Computed values

- SiSSe [P21/c, monoclinic], +2% uniaxial strain along [001]: LDA average volume per atom 23 Å3/atom
- Fe5GaGe2 [I4/mmm, tetragonal]: PBEsol+SOC magnetic moment 0.4 μB per atom
- CO2 (carbon dioxide) [Pbcn, orthorhombic]: rev-vdW-DF2 electron band mass 0.73 m_0
- MgAuB4 [P6/mmm, hexagonal]: LDA (VWN) electronic density of states near the Fermi level (within about 0.2 eV) 0.297 states/eV per atom
- FeCu7 [I4/mmm, tetragonal], on the lattice of FePd7: LDA electronic density of states near the Fermi level (within about 0.2 eV) 0.751 states/eV per atom, spin polarization P close to the Fermi level -60.52 %, maximum spin magnetic moment on a single atom 3.038 Bohr magnetons
- Rb3MnO4 [I-42m, tetragonal], on the lattice of K3MnO4: DD-RSH-CAM maximum spin magnetic moment on a single atom 2.499 Bohr magnetons
- rhombohedral lanthanum aluminium oxide [R-3c, rhombohedral], +1% biaxial strain in the (10-10) plane: MGGAC calculated minimum direct band gap 4.561 eV; vs experiment: unstrained LaAlO3 (perovskite, R-3c): band gap 5.6 eV
- IrCo3Ni [Imm2], -1% biaxial strain in the (010) plane: HSE06 calculated energy gap 0.0 eV
- Mg10N4SeS3 [P1]: SCAN orientationally averaged effective hole mass (harmonic average) 0.484 m_0
- NaYIn2Br6 [R3, rhombohedral]: PBEsol (remark: doubtful) orientationally averaged effective hole mass (harmonic average) 5.281 m_0
- K2Cu2STe [Amm2, orthorhombic], on the lattice of Rb2Cu2STe: PBEsol electron band mass 0.36 m_0
- Ba3C [Cmme, orthorhombic]: HSE06 (remark: without LO-TO splitting) highest-frequency Γ mode without LO–TO splitting 368 1/cm
- Cd6SnSiNF [F-43m, cubic]: PET-MAD-S 1.6 (machine-learned potential) (remark: without LO-TO splitting) highest-frequency Γ mode without LO–TO splitting 374 1/cm
- C6Br4O6Ru2 [C2/m, monoclinic], at 2 GPa: G0W0+BSE electron–hole binding energy of the lowest direct excitonic state 1.375 eV, lowest bright exciton energy 4.014 eV, refractive index at λ = 589 nm from the Bethe–Salpeter equation 1.934
- MgCdZn2O4 [Cmmm, orthorhombic]: rSCAN electron band mass 0.22 m_0
- Ca2RuTaO6 [C2/m, monoclinic]: PBEsol average volume per atom 12 Å3/atom
- Zr5Si2C3 [R-3m, rhombohedral], on the lattice of Zr5Ga2C3: HSE06 (remark: doubtful) electronic density of states near the Fermi level (within about 0.2 eV) 0.243 states/eV per atom
- TiSn2 [Fddd, orthorhombic], on the lattice of MoSn2: BLYP electronic density of states near the Fermi level (within about 0.4 eV) 0.740 states/eV per atom
- KLuTe2 [R-3m, rhombohedral]: PBEsol lowest zone-centre optic mode frequency (negative when imaginary) 87.08 1/cm, mean electronic dielectric constant ε∞ 7.037, static refractive index n(0) averaged over directions 2.653, birefringence Δn (ne − no) -0.502
- Ba2SrPbS4 [P2/m], on the lattice of Ba2SrCaS4: GLLB-SC (remark: doubtful) orientationally averaged effective hole mass (harmonic average) 0.610 m_0
- PdTe (palladium monotelluride) [Fm-3m, cubic], +1.5% biaxial strain in the (001) plane: PBEsol lowest zone-centre optic mode frequency (negative when imaginary) 126.3 1/cm
- SrW2S6 [C2/m]: HSE06 calculated minimum direct band gap 1.496 eV, median photon energy of the optical transitions 3.946 eV
- L21 Ni2CuSn, -3% biaxial strain in the (111) plane: CHGNet 0.3.0 (machine-learned potential) average volume per atom 13 Å3/atom; vs experiment: unstrained Ni2CuSn (Fm-3m): volume 13.05 Å³/atom (diffraction)
- C3H12AlN [R3m]: G0W0+BSE electron–hole binding energy of the lowest direct excitonic state 2.006 eV, lowest bright exciton energy 7.267 eV, refractive index at λ = 589 nm from the Bethe–Salpeter equation 1.553
- Pt5Ni3 [Cmmm, orthorhombic], spins ferromagnetic: WC electronic density of states near the Fermi level (within about 0.4 eV) 1.520 states/eV per atom, spin polarization P close to the Fermi level -27.02 %, maximum spin magnetic moment on a single atom 0.637 Bohr magnetons
- D019 MoIr3, -1.5% biaxial strain in the (0001) plane, other dimensions held: PBEsol (remark: doubtful: the average over energy may be far from the value at the Fermi level itself, and can even change the other way) electronic density of states near the Fermi level (within about 0.2 eV) 0.555 states/eV per atom
- Ti4RuCo4Ni [P4/mmm, tetragonal], +1.5% biaxial strain in the (001) plane: rSCAN electronic density of states near the Fermi level (within about 0.2 eV) 0.889 states/eV per atom
- ZnGaAlS4 [I-4], at 2 GPa: optB88-vdW (remark: doubtful) electron band mass 1.37 m_0
- CsVN2 [Fd-3m], +1% uniaxial strain along [110]: HSE06 ρ_calc 4.939 g/cm3, nearest-neighbor distance averaged over all atoms 2.199 angstrom, minimum first-shell coordination distance d_min of N 1.792 angstrom, maximum first-shell bond length around nitrogen 1.798 angstrom, strain averaged over the two transverse directions -0.298 %
- Be2Cd3Se3Te2 [R3m]: r2SCAN electron band mass 0.14 m_0
- Hf5Ti2N3 [R-3m, rhombohedral]: r2SCAN ρ_calc 11.22 g/cm3, nearest-neighbor distance averaged over all atoms 2.405 angstrom, lattice parameter along the a axis 3.164 angstrom, lattice parameter c 52.76 angstrom, ⟨d⟩ from the Ti site to its 12 NNs 3.090 angstrom
- LaCoPbN [P4/nmm, tetragonal]: PBEsol electronic density of states near the Fermi level (within about 0.2 eV) 0.850 states/eV per atom, spin polarization P close to the Fermi level -59.32 %, maximum spin magnetic moment on a single atom 0.522 Bohr magnetons